Computed values

MACE-MPA-0 (machine-learned potential) gives Fe3TeO6 (No. 146) an average volume per atom of 11.9 Å^3/atom.
DFT-PBE gives TaVO5 (No. 107) an average volume per atom of 17.4 Å^3/atom. In the lab, TaVO5 (Pnma) shows a volume of 16.19 Å³/atom (diffraction).
EAM (force field) predicts that ordered W0.5Mo0.5Co3 (No. 187) (-1.5% uniaxial strain along [11-20]) has an average volume per atom of 12.3 Å^3/atom.
DFT (r2SCAN) gives LaRhSn3 (No. 107) an average volume per atom of 25.1 Å^3/atom.
DFT (r2SCAN) predicts that zinc telluride (No. 216) has an average volume per atom of 28.5 Å^3/atom. Experimentally, ZnTe (F-43m) has a volume of 28.22 Å³/atom (diffraction).
RPBE predicts that ordered ZnS0.5Se0.5 (No. 156) (+1.5% biaxial strain in the (0001) plane) has an average volume per atom of 23.2 Å^3/atom.
vdW-DF-cx gives indium phosphide (No. 187) an average volume per atom of 21.8 Å^3/atom. When InP (F-43m) is measured, the volume is 25.41 Å³/atom (diffraction).
rev-vdW-DF2 gives Sn3SO6 (No. 63) an average volume per atom of 17.0 Å^3/atom.
DFT-PBEsol gives MgHgPBr (No. 160) an average volume per atom of 28.2 Å^3/atom.
DFT-PBEsol predicts that Fe3Sn2 (R-3m) has an average volume per atom of 15.5 Å^3/atom.
PET-OMat-S (machine-learned potential) predicts that SrVSb2 (No. 139) (remark: not the ground state) has an average volume per atom of 27.2 Å^3/atom.
PET-MAD-S 1.6 (machine-learned potential) gives Ga6AlP7 (R3m) an average volume per atom of 20.3 Å^3/atom.
EAM (force field) gives Ti2TaCu3 (P3m1) (at 15 GPa) an average volume per atom of 13.4 Å^3/atom.
DFT-PBEsol gives silicon diselenide (No. 122) an average volume per atom of 25.4 Å^3/atom. As measured, SiSe2 (Ibam) has a volume of 28.28 Å³/atom (diffraction).
PET-OMat-S (machine-learned potential) predicts that B2 CoFe has an average volume per atom of 11.5 Å^3/atom. When CoFe (Pm-3m) is measured, the volume is 11.66 Å³/atom (diffraction).
CHGNet 0.3.0 (machine-learned potential) predicts that ordered Hf0.5Ti0.5Si (No. 11) has an average volume per atom of 16.1 Å^3/atom.
DFT-PBEsol gives B20 NiSi (P213) an average volume per atom of 11.2 Å^3/atom. In experiments on NiSi (Pnma), the volume is 12.15 Å³/atom (diffraction).
MS2 gives hcp cobalt (No. 194) an average volume per atom of 10.4 Å^3/atom. In experiments on it, the volume is 11.08 Å³/atom (diffraction).
DFT (r2SCAN) predicts that TiNbAlC (No. 164) (-4.5% uniaxial strain along [0001]) has an average volume per atom of 13.9 Å^3/atom.
DFT (LDA) gives PbSiGe2 (No. 3) an average volume per atom of 20.5 Å^3/atom.
PBE+D3(BJ) predicts that Ti2SSe3 (P3m1) has an average volume per atom of 19.9 Å^3/atom.
PET-OMAD-S (machine-learned potential) gives RbLaS2 (No. 166) (+1.2% biaxial strain in the (10-10) plane) an average volume per atom of 30.2 Å^3/atom. In experiments on unstrained RbLaS2 (R-3m), the volume is 30.54 Å³/atom (293 K, diffraction).
DFT-PBEsol predicts that Zn3Se2 (No. 99) has an average volume per atom of 26.9 Å^3/atom.
DFT-PBEsol predicts that ordered Hf0.5Ti0.5N (No. 187) has an average volume per atom of 10.7 Å^3/atom.